DFT results

We ran AM05 on skutterudite LaRu4P12 and found that its isotropic shear modulus is 106 GPa, its isotropic Young's modulus is 266 GPa, its isotropic Poisson's ratio is 0.256, its elastic constant C11 is 319 GPa, its elastic constant C12 is 112 GPa and its elastic constant C13 is 112 GPa.
We ran HISS on rock-salt ytterbium(II) selenide in Fm-3m (r2SCAN+rVV10 optimized structure) and found that its theoretical least direct gap is 1.66 eV.
In the lab, Ba4Ge3S9Cl2 (P63) shows a = 9.82, c = 12.054 Å (hexagonal). When Ba4Ge3S9Cl2 in P63 is calculated with MS2, the lattice constant a is 9.877 Å and the lattice constant c is 12.161 Å.
We ran r²SCAN on hexagonal vanadium disilicide and found that its net moment is 0.06 μB per atom.
Measurements on MgCO3 (R-3c) find a C33 of 156 GPa (magnesite, 298 K), a C44 of 54.8 GPa (magnesite) and a C66 of 93 GPa (Brillouin scattering). When magnesite (magnesium carbonate) in R-3c is calculated with BEEF-vdW, the elastic constant C33 is 139 GPa, the elastic constant C44 is 48.7 GPa and the elastic constant C66 is 84.0 GPa.
In experiments on V5Si3 (I4/mcm), a = 9.428, c = 4.756 Å (tetragonal, W5Si3 type, high-temperature phase). We ran BEEF-vdW on pentavanadium trisilicide in I4/mcm and found that its lattice constant a is 9.395 Å and its lattice constant c is 4.721 Å.
Measurements on Rb2Cu2TiS4 (P42/mcm) find a = 5.605, c = 13.154 Å (153 K, X-ray diffraction). When Rb2Cu2TiS4 in P42/mcm is calculated with rev-vdW-DF2, the lattice constant a is 5.576 Å and the lattice constant c is 13.149 Å.
In experiments on KAg2SbS3 (P-1), the volume is 24.70 Å³/atom (293 K, diffraction). We ran BEEF-vdW on KAg2SbS3 in P-1 and found that its volume is 26.7 Å³ per atom.